[DFT-r2SCAN] Ni₃Si (space group Pm3̄m, No. 221), +1.6% uniaxial strain along [111] (remark: doubtful): resistivity from phonons at 300 K (in the basal plane) = 38.76 μΩ cm, resistivity from phonons at 300 K (along c) = 40.07 μΩ cm, electron-phonon coupling constant λ = 0.129, electrons' mean free path at 300 K = 8.922 nm [expt.: unstrained Ni3Si (Pm-3m): resistivity 80 μΩ cm (295 K, lower end of the range 80–90 quoted in a review's table), resistivity 90 μΩ cm (295 K, upper end of the range 80–90 quoted in a review's table)]
[PBEsol+D3(BJ)] InP, at 2 GPa: volume = 24.5 Å³ per atom [expt.: InP (F-43m) at ambient pressure: volume 25.41 Å³/atom (diffraction)]
[PET-OMat-S (machine-learned potential)] zinc-blende CuCl: volume = 19.7 Å³ per atom [expt.: volume 19.90 Å³/atom (diffraction)]
[PET-OMat-S (machine-learned potential)] ordered Ta₁.₅Nb₀.₅C (space group P3m1, No. 156): elastic constant C44 = 84.00 GPa, Poisson's ratio (Hill average) = 0.296, longitudinal speed of sound in a polycrystal = 5.329 km/s, transverse speed of sound in a polycrystal = 2.871 km/s, elastic Debye temperature = 395.5 K